GGA-PBEsol predicts that trigonal Hf₂NbC₂N [P3m1, #156] (remark: without LO-TO splitting) has a highest optical phonon frequency at Γ of 633 cm^-1.

GGA-PBEsol predicts that rock salt NaCl [Fm3̄m, #225] (remark: without LO-TO splitting) has a highest optical phonon frequency at Γ of 169 cm^-1. Measurements on NaCl (Fm-3m) find a highest zone-centre phonon of 164 cm⁻¹ (film, far-infrared transmission).